[r2SCAN meta-GGA] Ta2NbN3 [P-62c]: lattice parameter along the a axis = 5.209 Å, lattice parameter c = 5.823 Å, mass density = 12.06 g cm⁻³, mean nearest-neighbour distance = 2.079 Å
[vdW-DF-C09] TiSe₂Br₂ [C2/m, monoclinic]: volume = 24 Å3/atom
[r2SCAN meta-GGA] SrLaAg₂Ga₂ [P3̄m1, trigonal], +1.2% [112̄0] uniaxial strain: minimum optical phonon frequency ω_min at the Γ point (imaginary modes negative) = 68.56 1/cm
[r2SCAN meta-GGA] BaHfSb₂O₈ [C2/m, monoclinic], lattice fixed to that of BaHfAs₂O₈: minimum optical phonon frequency ω_min at the Γ point (imaginary modes negative) = -45.31 1/cm, one-third of the trace of the high-frequency dielectric tensor = 3.433, static refractive index n(0) averaged over directions = 1.853
[r2SCAN+D3(BJ)] bismuth scandate [R3̄, rhombohedral]: minimum optical phonon frequency ω_min at the Γ point (imaginary modes negative) = 103.7 1/cm
[BEEF-vdW] Sn₅PbAs₆ [Cm, monoclinic]: E_form = 0.0 eV/atom
[PET-OMAD-S (machine-learned potential)] Nb4V2CuAu3 [Amm2]: isotropic aggregate V_S = 2.024 km s⁻¹, Debye temperature Θ_D from the average sound velocity = 270.5 K
[HSE06 hybrid DFT] Al₄Se₃O₂ [C2/m, monoclinic]: density of electronic states g(E) within roughly 0.2 eV on either side of the Fermi level = 0.175 states/eV per atom
[DFT (PBEsol)] orthorhombic NiGe [Pnma], -1% biaxial strain in the (001) plane: minimum optical phonon frequency ω_min at the Γ point (imaginary modes negative) = 105.2 1/cm
[HSE06 hybrid DFT] TaAgCo4 [F-43m]: density of electronic states g(E) within roughly 0.2 eV on either side of the Fermi level = 0.539 states/eV per atom, spin polarisation near the Fermi level = -28.35 %, highest spin magnetic moment among all atomic sites = 2.028 μ_B
[SevenNet-0 (machine-learned potential)] KAuSi₂ [P4/mmm, tetragonal]: E_form = 0.5 eV/atom
[r2SCAN+SOC] ordered In₀.₇₅Al₀.₂₅As [Pmm2, orthorhombic]: volume = 27 Å3/atom
[DFT-LDA] YAgS₂ [C2/m, monoclinic]: E_form = -1.5 eV/atom
[PET-OMat-S (machine-learned potential)] Co₄Pt₂Ni₂AlSi₃ [Fmm2, orthorhombic]: isotropic aggregate V_S = 2.476 km s⁻¹, Debye temperature Θ_D from the average sound velocity = 348.9 K
[r2SCAN meta-GGA] ZrCuSn [P6₃/mmc, hexagonal]: ρ × λ parallel to the c axis = 11.59 10⁻¹⁶ Ω m², total-energy difference E − E_P63mc = 15.19 meV/atom
[DFT-LDA] γ''-NbNi3 [I4/mmm], +2% uniaxial strain along [001]: density of electronic states g(E) within roughly 0.2 eV on either side of the Fermi level = 0.407 states/eV per atom, average electron speed at the Fermi level = 4.140 10⁵ m/s, elastic strain energy = 3.224 meV/atom, applied uniaxial stress (σ > 0 for tension) = 4.645 GPa
[DFT (PBEsol)] HfPd₆Cd [P4/mmm, tetragonal]: E_form = -0.6 eV/atom
[HSE06 hybrid DFT] RuCuGaAl [F4̄3m, cubic]: minimum optical phonon frequency ω_min at the Γ point (imaginary modes negative) = 138.9 1/cm
[r2SCAN meta-GGA] chalcopyrite cadmium silicon arsenide: E_form = -0.2 eV/atom [lab value: formation enthalpy -74.5 kJ/mol]
[DFT-LDA] Mg₅HgO₆ [C2/m, monoclinic]: E_form = -2.4 eV/atom
[DFT (PBEsol)] Cu₂ZnSiSe₂Te₂ [Fmm2, orthorhombic]: B_0 = 65 GPa
[DFT-LDA] ordered Mg₀.₅Zn₀.₅O [P4/mmm, tetragonal]: volume = 9 Å3/atom
[r2SCAN+rVV10] Sc₃Pd₂Zn [P4/mmm, tetragonal] (remark: doubtful: the average over energy may be far from the value at the Fermi level itself, and can even change the other way): density of electronic states g(E) within roughly 0.2 eV on either side of the Fermi level = 0.545 states/eV per atom
[DFT-LDA] PbHfO3 [R3m]: volume = 14 Å3/atom [lab value: PbHfO3 (Pbam): volume 13.97 Å³/atom (diffraction)]
[HSE06 hybrid DFT] Rh₂PtCu₃ [Amm2, orthorhombic], applied [100]–[010] shear of +4.5%: density of electronic states g(E) within roughly 0.2 eV on either side of the Fermi level = 0.725 states/eV per atom, elastic strain energy = 7.848 meV/atom, τ_shear = 4.200 GPa
[PET-OMat-S (machine-learned potential)] CV₂ [P3̄m1, trigonal], +3% [0001] uniaxial strain (remark: without LO-TO splitting): highest phonon wavenumber at q = 0 (without LO–TO splitting) = 660 1/cm
[SG4] SrCaLa₂Rh [P4/mmm, tetragonal]: density of electronic states g(E) within roughly 0.2 eV on either side of the Fermi level = 1.011 states/eV per atom
[r2SCAN meta-GGA] ZnSiPAs [Cc, monoclinic]: volume = 20 Å3/atom
[r2SCAN meta-GGA] BaPt₂BAs [I4mm, tetragonal]: ρ × λ parallel to the c axis = 117.1 10⁻¹⁶ Ω m²
[r2SCAN meta-GGA] Ba6In2ON [Fm-3m]: volume = 34 Å3/atom
[MACE-MPA-0 (machine-learned potential)] tetragonal barium plumbate, -2% (100) biaxial strain: volume = 16 Å3/atom [lab value: unstrained BaPbO3 (C2/m): volume 15.47 Å³/atom (diffraction)]
[r2SCAN+D3(BJ)] GaCl₂Br [C2/m, monoclinic], 3 GPa (remark: without LO-TO splitting): highest phonon wavenumber at q = 0 (without LO–TO splitting) = 446 1/cm